Simulation summary

arsenous chloride (AsCl3) (No. 19) was studied in r2SCAN+D3(BJ), where its volume equals 27.6 A^3/atom.

Within rev-vdW-DF2, ZrMoSiGe (Pmmm) (at 6 GPa) is found to have a volume of 16.2 A^3/atom.

Cu3Se2 (P-421m) (+1% biaxial strain in the (001) plane) was studied in DFT-PBE, where its volume equals 18.0 A^3/atom. Experiment gives unstrained Cu3Se2 (P-421m) a volume of 17.54 Å³/atom (diffraction).

NaCl-type lanthanum monoxide was studied in rSCAN, where its volume equals 17.0 A^3/atom.

Mg2Cd2ZnHgTe6 (C2) was studied in CHGNet 0.3.0 (machine-learned potential), where its volume equals 34.5 A^3/atom.

Cs4P2S5 (No. 8) was studied in PET-OMat-S (machine-learned potential), where its volume equals 38.4 A^3/atom.

Hf2NbN3 (No. 139) was studied in DFT-PBEsol, where its volume equals 11.1 A^3/atom.

Within EAM (force field), Mo6Al7 (R-3m) (+1.6% uniaxial strain along [11-20]) is found to have a volume of 16.3 A^3/atom.

Hf4NbN5 (No. 139) was studied in DFT-PBEsol, where its volume equals 11.2 A^3/atom.

ordered Sc0.6In0.4N (No. 12) was studied in DFT-PBE, where its volume equals 12.1 A^3/atom.

Within PBEsol+D3, AgAlSeS (No. 24) is found to have a volume of 22.0 A^3/atom.

Within DFT-PBEsol, ordered CdS0.5Te0.5 (No. 160) (uniaxial [1-100] strain of +1%) is found to have a volume of 29.4 A^3/atom.

Within vdW-DF, boron monoarsenide (BAs) (No. 194) is found to have a volume of 20.7 A^3/atom. Measurements on BAs (F-43m) find a volume of 13.63 Å³/atom (diffraction).

Within DFT-r2SCAN, NiCu3 (No. 225) is found to have a volume of 11.2 A^3/atom.

Ti2CS MAX phase was studied in DFT-PBEsol, where its volume equals 12.1 A^3/atom. Experimentally, Ti2CS (P63/mmc) has a volume of 12.49 Å³/atom (diffraction).

Within PBE+U, Gd2PtAl6Si4 (No. 166) is found to have a volume of 19.8 A^3/atom. In the lab, Gd2PtAl6Si4 (R-3m) shows a volume of 19.64 Å³/atom (293 K, diffraction).

LaAsP2 (No. 12) was studied in DFT-r2SCAN, where its volume equals 21.5 A^3/atom.

SmMn3FeSi (No. 191) was studied in DFT-PBE, where its volume equals 15.1 A^3/atom.

NaAgB2C2 (P-3m1) was studied in DFT-PBEsol, where its volume equals 9.6 A^3/atom.

Pb2SSe (R-3m) was studied in DFT-PBE, where its volume equals 28.4 A^3/atom.

Within PET-OMAD-S (machine-learned potential), body-centered tetragonal zinc monoxide is found to have a volume of 12.3 A^3/atom. As measured, ZnO (P63mc) has a volume of 11.80 Å³/atom (diffraction).

Au (Fm-3m) (-0.8% uniaxial strain along [001]) was studied in r2SCAN+D3(BJ), where its volume equals 17.5 A^3/atom. In the lab, unstrained Au (Fm-3m) shows a volume of 16.88 Å³/atom (293 K, diffraction).

SbNbS4 (No. 187) was studied in rev-vdW-DF2, where its volume equals 21.0 A^3/atom.

AlBN2 (No. 156) (biaxially strained by +4.5% in the (0001) plane) was studied in PW91, where its volume equals 9.0 A^3/atom.

Within PBE+D3(BJ), AuGaO2 (No. 99) is found to have a volume of 13.2 A^3/atom.

In2AlP2As (P3m1) was studied in DFT-r2SCAN, where its volume equals 24.7 A^3/atom.

CoAgCu2 (No. 25) (uniaxial [001] strain of -1.6%) was studied in AM05, where its volume equals 12.5 A^3/atom.

Within MACE-MPA-0 (machine-learned potential), cupric selenate (CuSeO4) (No. 63) is found to have a volume of 13.0 A^3/atom.

Within PBEsol+D3, KO3Br (No. 160) (remark: doubtful: it relaxed to a cell whose proportions differ from the given one's by over 8%) is found to have a volume of 15.8 A^3/atom. Experiment gives it a volume of 16.95 Å³/atom (diffraction).

Within MACE-MPA-0 (machine-learned potential), ordered In0.5Ga0.25Al0.25Sb (No. 156) is found to have a volume of 32.8 A^3/atom.

MnFeNi (No. 156) was studied in MEAM (force field), where its volume equals 11.7 A^3/atom.

Li2VNbSe6 (P4/m) was studied in DFT-PBEsol, where its volume equals 21.0 A^3/atom.